formula	symmetry	system	experimental value	theory	remark	cell volume per atom [Å³/atom]
SrCaAuBi	F-43m	-	-	rSCAN	-	30
LiPbN	P63mc	-	-	MACE-MPA-0 (machine-learned potential)	doubtful: it relaxed to a cell whose proportions differ from the given one's by over 8%	17
Ta2VN3	P-62c	-	-	PBEsol	-	11
Y3AsTe2	P-3m1	+1.5% (0001) biaxial strain	-	HSE06	-	28
Ba2AgAu4As3	P-4m2	-	-	PET-OMAD-S (machine-learned potential)	-	23
MoGeSi	P4/mmm	-	-	LAK	-	15
Ba2AuSb	Fm-3m	-	-	r2SCAN	-	35
YCuSSe	Cmm2	-	-	r2SCAN	-	22
silver arsenate	P-43n	-	volume 14.31 Å³/atom (diffraction)	TPSS	-	15
L12 PtPd3	Pm-3m	-	-	LDA	-	14
Mn5S4Se	Cm	-	-	r2SCAN	not the ground state	23
Cu3VS3Se	R3m	uniaxial strain ∥ [11-20]: -0.75%	-	r2SCAN+SOC	-	20